Compound & Space group & Case & observed & Method & Remark & Result \\
\hline
Cu2O & Pn-3m & +2.25% shear strain between [001] and [110] & - & PBE & - & ⟨dNN⟩ 1.865 Å; shortest Cu–neighbor distance in the first coordination shell 1.864 Å; distance from copper to the furthest atom in its first coordination sphere 1.868 Å \\
ordered SnS0.5Se1.5 & P-3m1 & -1.5% biaxial strain parallel to (0001) & - & MACE-MPA-0+D3(BJ) (machine-learned potential) & - & strain energy 4.657 meV/atom; half-trace of the in-plane stress tensor (compression negative) -2.066 GPa \\
SnCs2Br2I4 & Imm2 & - & - & PBE & - & length of lattice vector a 8.416 Å; unit cell dimension b 11.80 Å; lattice constant c 8.343 Å; ρ 4.216 g cm⁻³; ⟨dNN⟩ 3.101 Å; shortest Cs–neighbor distance in the first coordination shell 4.140 Å \\
SnCdHgSe2S2 & C2 & fixed HgZnSnSe2S2 cell & - & HSE06@PBE & - & theoretical energy gap 1.46 eV \\
ordered NiGe0.25Si0.75 & Amm2 & - & - & PBEsol & - & near-Fermi-level density of states (DOS, window half-width ≈ 0.2 eV) 0.293 states/eV per atom \\
SnInAg & Cm & (010) in-plane biaxial strain of +2%, no out-of-plane cell relaxation & - & PET-MAD-S 1.6 (machine-learned potential) & doubtful & strain energy 6.004 meV/atom; half-trace of the in-plane stress tensor (compression negative) 1.998 GPa \\
VHfCSi & R3m & - & - & WC & doubtful: the smearing may have much effect on the result & near-Fermi-level density of states (DOS, window half-width ≈ 0.2 eV) 0.811 states/eV per atom; average Fermi velocity 2.532 10⁵ m/s; maximum spin magnetic moment on a single atom 0.017 μ_B \\
Ca2Ge & P63/mmc & - & Ca2Ge (P63mc): volume 31.39 Å³/atom (diffraction) & PBE & - & mean atomic volume 27.0 Å^3/atom \\
bcc Nb & - & under 6 GPa pressure & Nb (bcc, Im-3m) at ambient pressure: melting point 2468 °C (polycrystal, reactor grade, unalloyed) & PBEsol & - & near-Fermi-level density of states (DOS, window half-width ≈ 0.2 eV) 1.413 states/eV per atom; average Fermi velocity 5.963 10⁵ m/s; melting temperature Tm 2882 K \\
GaInS3 & P63/mmc & - & - & MACE-MPA-0 (machine-learned potential) & - & mean atomic volume 21.5 Å^3/atom \\
Sn4CuAs3 & P-6m2 & - & - & PBE+D3(BJ) & doubtful: it includes the strain energy of another functional's geometry & E_f 0.16 eV atom⁻¹ \\
BN & F-43m & +3% uniaxial strain along [111], other dimensions held & BN (hexagonal (layered), P63/mmc): smallest direct gap 6.42 eV (film, 300 K, photocurrent excitation spectroscopy) & PBE+D4 & - & theoretical Eg^dir 7.929 eV \\
Sn2Ru & P42/mnm & - & Sn2Ru (I4/mcm): volume 19.37 Å³/atom (diffraction) & PBE & - & mean atomic volume 24.9 Å^3/atom \\
CdSn2SeTe2 & P3m1 & - & - & PBE & doubtful & near-Fermi-level density of states (DOS, window half-width ≈ 0.2 eV) 0.049 states/eV per atom \\
fcc Ti & - & - & Ti (P63/mmc): shear modulus 44.8 GPa (polycrystal, annealed); Ti (hcp, P63/mmc): Young's modulus 110 GPa & PBEsol & - & near-Fermi-level density of states (DOS, window half-width ≈ 0.2 eV) 1.644 states/eV per atom; average Fermi velocity 3.566 10⁵ m/s; Hill shear modulus 37.45 GPa; Hill Young's modulus EH 101.3 GPa; elastic stiffness c11 139.0 GPa; elastic stiffness c12 101.7 GPa \\
SnRu2Ba3O9 & Cmmm & - & - & SevenNet-l3i5 (machine-learned potential) & - & bulk elastic modulus 154 GPa \\
AlIn5As6 & P3m1 & - & - & HSE06+D3(BJ) & - & theoretical energy gap 0.43 eV \\
Na4SbCoO5 & Cmcm & - & - & r²SCAN & - & maximum spin magnetic moment on a single atom 2.700 μ_B \\
AlInO3 & Pm-3m & under 4 GPa pressure & - & revPBE & - & near-Fermi-level density of states (DOS, window half-width ≈ 0.2 eV) 0.259 states/eV per atom \\
Al2O3 & R-3 & - & - & SevenNet-0 (machine-learned potential) & - & energy per atom referenced to the C2/m structure 52.18 meV/atom \\
PbCu3 & P-6m2 & - & - & PBEsol & - & mean atomic volume 17.1 Å^3/atom \\
AlNb & P4/mmm & - & - & WC & - & near-Fermi-level density of states (DOS, window half-width ≈ 0.2 eV) 0.554 states/eV per atom; average Fermi velocity 5.102 10⁵ m/s \\
Mn4N & Pm-3m & - & saturation moment per atom 0.24 μB & PBE & doubtful & magnetization M 0.32 μB per atom \\
ZrSiC2 & P63mc & - & - & PET-OMAD-S (machine-learned potential) & - & Hill shear modulus 56.21 GPa; Hill Young's modulus EH 151.0 GPa; elastic stiffness c11 260.1 GPa; elastic stiffness c12 99.40 GPa; elastic stiffness c13 103.8 GPa; elastic stiffness c33 312.4 GPa \\
Al3RhNi & P3m1 & - & - & SevenNet-l3i5 (machine-learned potential) & - & mean atomic volume 14.8 Å^3/atom \\
Bi2Mn2Ba2O & P63/mmc & - & - & HSEsol & not the ground state & maximum spin magnetic moment on a single atom 3.840 μ_B \\
Sn3N4 & P63/m & under 20 GPa pressure & - & PBEsol+D3(BJ) & - & mean atomic volume 14.7 Å^3/atom \\
Ge5Si3 & R3m & +2.25% uniaxial strain along [0001] & - & LAK & - & CBM effective mass 0.17 m_0 \\
ordered Ge0.5Si0.5O2 & P-421m & +0.5% strain applied along the [001] axis & - & PBEsol & - & lowest ω_opt(Γ) (< 0 if imaginary) 187.1 1/cm; mean clamped-ion dielectric constant 3.908; static refractive index n(0) averaged over directions 1.977; birefringence n∥ − n⊥ relative to the optic axis 0.073 \\
CuLiO & Cmme & - & - & GW (G0W0 from LDA) & - & theoretical energy gap 2.24 eV \\
PbCr2GeI2 & - & 2D form & - & PBE & - & magnetization M 1.36 μB per atom \\
ordered Hf0.75Ti0.25C & Pm-3m & - & - & MACE-MPA-0 (machine-learned potential) & without LO-TO splitting & top zone-centre optical mode 606 1/cm \\